Calculated properties

A sheet of ZrSnS2Se2 (space group Pm) (1 layer) was studied in PBE+D3(BJ) (remark: doubtful), where its work function equals 6.02 eV.

Bromine substituting for sulfur (BrS) (site 2 of 3) in Ga8Se5S3 (space group P1) (1 in 6) was studied in MS2 (remark: doubtful: the moment doesn't fit the electron count, so bands are partly filled on this k-mesh), where its net spin moment of the cell equals 0.778 μB and its largest spin moment on one atom equals 0.048 μB.

The neutral silicon vacancy (VSi) in Ni6GeSi (space group P4/mmm) (32-atom cell) was studied in DFT (PBE) (remark: doubtful), where its density of states within about 0.4 eV of the Fermi level equals 0.782 states/eV per atom and its spin polarisation near the Fermi level equals -21.30 %.

Within DFT (PBE), carbon substituting for nitrogen (CN) (next to 3 Ga and 1 In) in Al2GaIn2N5 (space group R3m) (1 in 15) (remark: doubtful) is found to have a net spin moment of the cell of 0.148 μB and a largest spin moment on one atom of 0.027 μB.

Within DFT (PBEsol), a (110)-oriented surface of CoRuSi2 (space group P4/mmm) (8.1 Å film) is found to have a density of states within about 0.2 eV of the Fermi level of 0.391 states/eV per atom.

Sr2LaRuO6 (space group R-3) was studied in DFT-LDA, where its magnetic moment equals 0.30 μB per atom.

Within DFT (PBEsol), a (110)-oriented surface of β-GaCo (12.2 Å film) is found to have a density of states within about 0.2 eV of the Fermi level of 0.608 states/eV per atom.

A (10-10)-oriented surface of wurtzite zinc oxide (space group P6_3mc) (14.2 Å film) was studied in PET-MAD-S 1.6 (machine-learned potential), where its surface energy equals 1.11 J/m².

Within MACE-MPA-0 (machine-learned potential), NbAl4HfC6 (space group C2/m) is found to have a shear modulus (Hill average) of 72.77 GPa, a Young's modulus (Hill average) of 191.2 GPa, a highest zone-centre vibration of the computed cell of 630.2 cm⁻¹, an energy of mixing from Hf5NbC6 and Al5NbC6 in the C2/m structure of 49.89 meV/atom, a Poisson's ratio (Hill average) of 0.314 and a longitudinal speed of sound in a polycrystal of 6.828 km/s.

A 2D slab of Sn2MoS6 (space group C2/m) (1 layer) was studied in r²SCAN+rVV10, where its magnetic moment equals 0.19 μB per atom.

Sn2GeSeTe2 (space group P3m1) was studied in DFT (PBEsol), where its bulk modulus equals 43 GPa.

A 2D slab of TiZrSe4 (space group P2/m) (3 layers) was studied in PET-MAD-S 1.6 (machine-learned potential) (remark: doubtful: it includes the strain energy of another functional's geometry), where its cleavage energy equals 0.02 J/m².

Bromine substituting for selenium (Br(Se)) (site 3 of 4) in VSSe (space group P3m1) (8.33% Br) was studied in DFT-LDA, where its density of states within about 0.4 eV of the Fermi level equals 0.614 states/eV per atom, its spin polarisation near the Fermi level equals -14.86 %, its net spin moment of the cell equals 7.276 μB and its largest spin moment on one atom equals 0.792 μB.

Within DFT (PBEsol), a (110)-oriented surface of orthorhombic tridymite (silica) (space group C222_1) (8.7 Å film) is found to have a mean distance to the nearest neighbour of 1.620 Å, a distance between the film's outermost nuclei of 5.416 Å and a shortest distance between two atoms of 1.593 Å.

The neutral antimony vacancy (VSb) in a sheet of BiSbSe3 (35-atom cell, from the pure elements) was studied in WC (remark: doubtful: it includes the strain energy of another functional's geometry), where its formation energy equals 2.59 eV.

Within BLYP, bismuth substituting for lead (BiPb) in Pb2SeTe (space group R-3m) (1 in 14) (remark: doubtful: it includes the strain energy of another functional's geometry) is found to have a substitution energy of 1.42 eV.

A (110)-oriented surface of rock salt aluminum nitride (21.5 Å film) was studied in LAK, where its calculated smallest direct gap equals 1.696 eV. Experimentally, AlN (F-43m) has a smallest direct gap of 5.93 eV (film, spectroscopic ellipsometry).

The (110) surface of AuGaAl (space group F-43m) (6.5 Å film) was studied in DFT (PBE), where its surface energy equals 0.88 J/m².

A 2D slab of BiSbIBr5 was studied in DFT (PBEsol) (remark: doubtful), where its ionization energy equals 6.67 eV.

The (11-20) surface of w-BN (space group P63mc) (3.8 Å film) was studied in DFT-LDA (remark: doubtful: it includes the strain energy of another functional's geometry), where its surface energy equals 3.11 J/m².

The (010) surface of InAl4As4Sb (space group Imm2) (8.2 Å film) was studied in PBE+D4, where its ionization energy equals 4.97 eV.

Within DFT (PBE), the neutral nitrogen vacancy (VN) in rock salt gallium nitride (32-atom cell) is found to have a mean outward shift of the defect site's first shell of neighbours of 0.027 Å and a largest shift of a host atom of 0.027 Å.

Within DFT (PBE), the neutral silicon vacancy (VSi) (site 2 of 9) in GeSi3 (space group P1) (24-atom cell) is found to have a calculated gap between filled and empty levels of 0.000 eV.

Fe substituting for Pt in L10 PtPd (space group P4/mmm) (under -0.75% of biaxial strain in the (001) plane, 12.5% Fe) was studied in DFT (PBE), where its lattice constant a equals 2.772 Å, its lattice constant c equals 3.962 Å, its mean distance from the doped site to its 12 nearest neighbours equals 2.755 Å and its change in volume per atom equals -0.597 %.

Within DFT (PBEsol), a neutral aluminum interstitial (Al(i)) in Al4SiO8 (space group C2/m) (26-atom cell) (remark: doubtful) is found to have a net spin moment of the cell of 0.500 μB and a largest spin moment on one atom of 0.030 μB.

Within DFT (PBE), W substituting for Hf (site 2 of 3) in Hf5Zr (space group P-6m2) (1 in 20) (remark: doubtful: it includes the strain energy of another functional's geometry) is found to have a substitution energy of 1.27 eV.

Al2Fe3Mo3C2 (space group P-4m2) was studied in r2SCAN meta-GGA, where its density of states within about 0.4 eV of the Fermi level equals 0.691 states/eV per atom, its spin polarisation near the Fermi level equals -26.86 % and its largest spin moment on one atom equals 2.276 μB.

Bismuth substituting for hafnium (BiHf) in monoclinic hafnium oxide (1 in 8) was studied in DFT (PBE) (remark: doubtful), where its substitution energy equals 8.31 eV.

A 2D slab of HfSeTe (space group P3m1) (5 layers) was studied in PBE+D3(BJ), where its mean distance to the nearest neighbour equals 2.737 Å, its height between the outermost atoms equals 28.93 Å and its mean spacing of the layers equals 6.387 Å.

Within DFT (PBEsol), the neutral antimony vacancy (VSb) (site 2 of 2) in a sheet of GeSb2STe3 (28-atom cell, from the pure elements) is found to have a formation energy of 1.80 eV.

Within DFT (PBEsol), Sb2Te3 (space group Immm) is found to have a density of states within about 0.2 eV of the Fermi level of 0.655 states/eV per atom.

Within DFT (PBEsol), the (100) surface of MgTa2O6 (space group P42/mnm) (7.1 Å film) is found to have a surface energy of 1.23 J/m².